First-principles data

We ran GGA-PBEsol on SnNb2Sc2C3 (#194) and found that its net magnetization is 0.00 μB/atom.
We ran r2SCAN+rVV10 on Be9Sb2SiTe8 (#25) and found that its net magnetization is 0.00 μB/atom.
When BiP (#62) is calculated with HSE06+D3, the net magnetization is 0.00 μB/atom.
We ran r2SCAN+rVV10 on TaAsS (#71) and found that its net magnetization is 0.00 μB/atom.
We ran r2SCAN+U on Ni4CoO8 (R-3m) and found that its net magnetization is 0.08 μB/atom.
We ran r²SCAN on K7Pd6Se12I (R3m) and found that its net magnetization is 0.00 μB/atom.
We ran HSE on Ir2HgZnIn4 (P42/m) and found that its net magnetization is 0.00 μB/atom.
We ran r2SCAN+rVV10 on InAsTe3 (#12) and found that its net magnetization is 0.00 μB/atom.
We ran GGA-PBEsol on ReSc3N4 (#221) and found that its net magnetization is 0.00 μB/atom.
We ran rev-vdW-DF2 on PtRb6Ge2O2S6 (#2) and found that its net magnetization is 0.00 μB/atom.
We ran r²SCAN on InCaO2 (#123) and found that its net magnetization is 0.00 μB/atom.
When Re2W2CN (#187) is calculated with r²SCAN, the net magnetization is 0.00 μB/atom.
We ran r²SCAN on TaAgCs2Te4 (#70) and found that its net magnetization is 0.00 μB/atom.
We ran r²SCAN on Pb2Cu2Pt4Ni4Y5Lu5Sb8 (#82) and found that its net magnetization is 0.00 μB/atom.
We ran r²SCAN on Al5AuRb2Sb6 (#115) and found that its net magnetization is 0.00 μB/atom.
We ran r²SCAN on Be2Hf3Ge2 (#71) and found that its net magnetization is 0.00 μB/atom.
When PbMnVO5 (Pbam) is calculated with r²SCAN, the net magnetization is 0.00 μB/atom.
We ran r²SCAN on Cu2PdNiLi4H12 (#166) and found that its net magnetization is 0.00 μB/atom.
When SnMgAg2O4 (#12) is calculated with r²SCAN, the net magnetization is 0.00 μB/atom.
We ran r²SCAN on RaPt (P63/mmc) and found that its net magnetization is 0.00 μB/atom.
When NiCo (#221) is calculated with r²SCAN, the net magnetization is 1.34 μB/atom. When NiCo (alloy, Fm-3m) is measured, the saturation moment per atom is 1.235 μB (magnetic induction).
We ran SCAN on V2Cd2O7 (#12) and found that its net magnetization is 0.00 μB/atom.
We ran r²SCAN on Mg6TlNaSe2S6 (#225) and found that its net magnetization is 0.00 μB/atom.
When Au2BeSiS4 (#23) is calculated with r²SCAN, the net magnetization is 0.00 μB/atom.